{"formula": "YNiCu", "sg": "P-6m2", "xc": "MACE-MPA-0 (machine-learned potential)", "B0 [GPa]": 83}
{"formula": "NiZn2Si", "sg": "I-4m2, No. 119", "case": "constrained to the NiCu2Si lattice", "xc": "r²SCAN", "net spin moment [μB/atom]": 0.00}
{"formula": "silicon phosphide", "sg": "P-3m1, No. 164", "case": "+1% isotropic strain within the (0001) plane", "experiment": "unstrained SiP (Cmc21): volume 20.64 Å³/atom (293 K, diffraction)", "xc": "DFT-LDA", "volume per atom [Å³/atom]": 19.0}
{"formula": "Y2S2Te", "sg": "P-3m1, No. 164", "xc": "GGA-PBEsol", "static relative permittivity": 16.9}
{"formula": "KRbHgTe", "sg": "F-43m", "xc": "HSE06+BSE", "50th-percentile optical transition energy [eV]": 2.593}
{"formula": "InBN2", "sg": "P-4m2, No. 115", "case": "under 3 GPa pressure", "xc": "HSE06@PBE", "calculated minimum vertical band gap [eV]": 2.007}
{"formula": "ordered Al0.5Ga1.5Se3", "sg": "P1, No. 1", "case": "constrained to the AlGa3S6 lattice", "xc": "B3LYP", "calculated minimum vertical band gap [eV]": 2.366}
{"formula": "YScAu", "sg": "I4mm, No. 107", "xc": "HSE", "B0 [GPa]": 71}
{"formula": "ordered Mg0.5Hg0.5C2N2S2", "sg": "I-4, No. 82", "case": "constrained to the CdHgC4N4S4 lattice", "xc": "GGA-PBEsol", "calculated VBM–CBM gap [eV]": 2.60}
{"formula": "ScZrTaO6", "sg": "P4_2nm, No. 102", "case": "+1.2% isotropic strain within the (001) plane", "xc": "r²SCAN", "calculated minimum vertical band gap [eV]": 3.906}
{"formula": "InGaY2N4", "sg": "R3m", "xc": "r²SCAN", "remark": "without LO-TO splitting", "highest phonon wavenumber at q = 0 (without LO–TO splitting) [cm⁻¹]": 661}
{"formula": "Ca3PtO4", "sg": "I4/mmm, No. 139", "xc": "GGA-PBEsol", "volume per atom [Å³/atom]": 13.3}
{"formula": "ordered Cd0.25Hg0.25Zn0.5S", "sg": "Cm, No. 8", "case": "under 4 GPa pressure", "xc": "SevenNet-0 (machine-learned potential)", "lowest optical phonon frequency at Γ (imaginary shown as negative) [cm⁻¹]": 31.57}
{"formula": "AgSbS", "sg": "C2/m, No. 12", "case": "under 6 GPa pressure", "xc": "revTPSS", "volume per atom [Å³/atom]": 20.6}
{"formula": "CoPt4Ni", "sg": "P4/mmm, No. 123", "case": "[100] axis strained uniaxially by +1.5%", "xc": "HISS", "electronic DOS in a window of about ±0.2 eV centered on the Fermi energy [states/eV per atom]": 0.315, "degree of spin polarisation around EF [%]": -13.81, "maximum site-projected spin moment [Bohr magnetons]": 2.513, "E_strain [meV per atom]": 3.087, "axial stress under uniaxial loading (tensile positive) [GPa]": 4.602}
{"formula": "HfZr2CN2", "sg": "I4mm", "xc": "GGA-PBEsol", "product of resistivity and electron mean free path in the ab plane [10⁻¹⁶ Ω m²]": 8.616, "ρ0 × λ (∥ c) [10⁻¹⁶ Ω m²]": 17.61, "Voigt-Reuss-Hill Poisson ratio ν_VRH": 0.220, "polycrystalline P-wave velocity [km s⁻¹]": 7.371, "transverse acoustic velocity vT in polycrystalline form [km s⁻¹]": 4.415, "θD from the mean sound velocity [K]": 635.7}